Computed values

When Ni2AuSn (space group Fm-3m) is calculated with DFT-PBE, the energy of formation is -0.12 eV/atom.
We ran DFT (r2SCAN) on the (100) CoNiSi4 surface (space group C2/m) (6.2 Å thick film) (remark: doubtful) and found that its density of states within about 0.2 eV of the Fermi level is 0.223 states/eV per atom.
We ran DFT-PBEsol on PbGeSi10 (space group P1) (remark: doubtful: the k-mesh, or the interpolation on it, may be too coarse) and found that its lattice constant a is 3.927 Å, its lattice constant b is 7.872 Å, its lattice constant c is 8.805 Å and its mean distance from Pb to its 4 nearest neighbours is 2.582 Å.
We ran DFT (r2SCAN) on SiSbAsO7 (space group P63) and found that its hole mass (harmonic mean over directions) is 2.772 m_e.
When the (100) surface of CoNiSi2 (space group P21) (13.2 Å film) is calculated with DFT-PBEsol, the density of states within about 0.2 eV of the Fermi level is 0.346 states/eV per atom.
When hexagonal MnSb is calculated with DFT-PBE, the net moment is 1.60 μB/atom. Experimentally, it has a saturation moment per atom of 1.75 μB (0 K).
When the (010) BaSrCuO3 surface (space group Imm2) (4.0 Å thick film) is calculated with DFT (LDA), the density of states within about 0.2 eV of the Fermi level is 0.705 states/eV per atom.
When the (10-11) NiFe surface (space group R-3m) (4.3 Å thick film) is calculated with DFT-PBEsol, the surface energy is 2.56 J/m2.
When the (010) TiMo surface (space group Cmmm) (4.6 Å thick film) is calculated with DFT (LDA), the work function is 5.05 eV.
When ZrS (space group P63/mmc) is calculated with r2SCAN+SOC, the density of states within about 0.2 eV of the Fermi level is 0.387 states/eV per atom and the mean Fermi velocity is 3.802 10⁵ m/s.
When BaNCSCl (space group P2_1/m) is calculated with DFT (r2SCAN), the shortest distance between two atoms is 1.181 Å.
We ran MACE-MPA-0 (machine-learned potential) on neutral titanium on the aluminum site (Ti_Al) (next to 4 Al, 4 Co and 4 Ta) in TiTaCo3Al3 (space group P-4m2) (32-atom supercell, elemental reference states) and found that its defect formation energy is 0.46 eV.
When SnGeBi4Te8 (space group C2/m) is calculated with r2SCAN+rVV10, the mean electron mass is 0.14 m_e.
We ran DFT-PBE on the (11-20) LaErO3 surface (space group P3m1) (3.8 Å thick film) and found that its largest spin moment on one atom is 2.838 μB.
When a 2D sheet of Ga6Te3Se2S is calculated with PET-MAD-S 1.6 (machine-learned potential), the highest zone-centre vibration of the computed cell is 301.9 cm⁻¹.
When ZrSnS4 (space group P2/m) is calculated with MACE-MPA-0+D3(BJ) (machine-learned potential), the bulk modulus is 47 GPa.
When the (10-10) ordered Sc0.5Ga0.5N surface (space group R-3m) (5.4 Å thick film) is calculated with DFT-PBE (remark: doubtful: the cells may differ in a second way, such as a distortion that only some of them made, so their differences needn't come from the stated change), the surface energy is 1.29 J/m2.
When Sn2Si7Ge (space group Cm) is calculated with DFT (r2SCAN), the mean electron mass is 0.28 m_e.
When the (11-20) InGaPAs surface (space group R3m) (6.2 Å thick film) is calculated with DFT-PBE, the mean distance to the nearest neighbour is 2.486 Å, the distance between the film's outermost nuclei is 4.935 Å and the shortest distance between two atoms is 2.371 Å.
When the (110) surface of CoNiAl2 (space group Pmm2) (4.3 Å film) is calculated with DFT-PBE, the mean distance to the nearest neighbour is 2.453 Å, the distance between the film's outermost nuclei is 2.466 Å and the shortest distance between two atoms is 2.347 Å.
When Cs2NaTaS4 (space group Fddd) is calculated with DFT-PBE, the volume is 36.7 Å³/atom.
We ran DFT (r2SCAN) on substitutional tungsten on the niobium site (W_Nb) in TaNb2C3 (space group P-3m1) (1 of 8 replaced) and found that its lattice constant a is 3.158 Å, its lattice constant c is 7.737 Å, its mean distance from the doped site to its 6 nearest neighbours is 2.217 Å and its change in volume per atom is -0.706 %.
We ran HSE06@PBE on ordered Bi2Se1.5Te1.5 (space group Pm) and found that its theoretical widest gap near the Fermi level is 1.055 eV and its theoretical gap between filled and empty levels is 1.055 eV.
When substitutional antimony on the chromium site (Sb_Cr) in CrF2 (space group P2_1/c) ((100)-oriented, in-plane biaxial strain of -1.2%, 1 of 12 sites doped) is calculated with DFT-PBEsol, the theoretical widest gap near the Fermi level is 0.323 eV and the theoretical gap between filled and empty levels is 0.323 eV.
When rosiaite-type PbSb2O6 is calculated with WC, the volume is 14.8 Å³/atom. Experimentally, PbSb2O6 (P-31m) has a volume of 14.49 Å³/atom (diffraction).
We ran DFT (r2SCAN) on a neutral Fe vacancy in FeSbAs (space group Pmn21) (24-atom cell) and found that its theoretical gap between filled and empty levels is 0.039 eV.
When zinc-blende GaP (space group F-43m) is calculated with SevenNet-0 (machine-learned potential), the volume is 20.9 Å³/atom. When it is measured, the volume is 20.24 Å³/atom (diffraction).
When a neutral missing nitrogen atom (v_N) in delta-WN (space group P-6m2) (W-rich case, periodic cell with 36 atoms) is calculated with DFT-PBEsol, the defect formation energy is -0.56 eV.
When substitutional antimony on the molybdenum site (Sb_Mo) in a sheet of MoS2 (1 of 12 replaced) is calculated with DFT (LDA), the theoretical widest gap near the Fermi level is 0.731 eV and the theoretical gap between filled and empty levels is 0.000 eV.
When CdZnS2 (space group P3m1) is calculated with SevenNet-0+D3(BJ) (machine-learned potential), the volume is 22.2 Å³/atom.
We ran DFT-PBE on a 2D sheet of Bi2Sb2S3Te3 and found that its ionization energy is 5.50 eV.
We ran DFT-PBEsol on ZrTiN2 (space group Cmmm) and found that its density of states within about 0.4 eV of the Fermi level is 0.390 states/eV per atom.